Simulation summary

In3Te2Se2 (P-3m1); r²SCAN+rVV10; average volume per atom 31.6 Å³ per atom
Ga3 O7 Sr1 Y1 (Cmm2); DFT-r2SCAN; average volume per atom 13.7 Å³ per atom
Ni15 Sb4 Zr1 (P4/mmm); DFT-r2SCAN; average volume per atom 12.6 Å³ per atom
As2 K2 Mg1 Mo1 O10 (P1); DFT-r2SCAN; average volume per atom 15.2 Å³ per atom
C2 N1 Ti3 (Immm); DFT-PBEsol; average volume per atom 9.7 Å³ per atom
Ca4 O9 Ta2 (P-3c1); DFT-r2SCAN; average volume per atom 13.4 Å³ per atom
Hf1 O6 Ti2 (Pbcn); DFT-r2SCAN; average volume per atom 10.5 Å³ per atom
Ga1 Na1 Te2 (I4/mcm); DFT-HSE06; average volume per atom 29.0 Å³ per atom
Ce1 O4 Sr2 (Pbam); r²SCAN+rVV10; average volume per atom 16.1 Å³ per atom
Sr3TiO5 (Pmmn); DFT-r2SCAN; average volume per atom 14.7 Å³ per atom
B6 P1 (R-3m); r²SCAN+rVV10; average volume per atom 8.7 Å³ per atom
Ir1 Ni1 Np1 (Imma); DFT-r2SCAN; average volume per atom 16.6 Å³ per atom
ScPt8 (I4/mmm); DFT-r2SCAN; average volume per atom 15.5 Å³ per atom
scheelite GdNbO4; DFT-r2SCAN; average volume per atom 12.8 Å³ per atom
Ti6C5H (C2/m); DFT-r2SCAN; average volume per atom 10.2 Å³ per atom
Gd2 K2 Sb2 Se9 (C2/m); r²SCAN+rVV10; average volume per atom 27.8 Å³ per atom; vs experiment: volume = 28.18 Å³/atom (diffraction)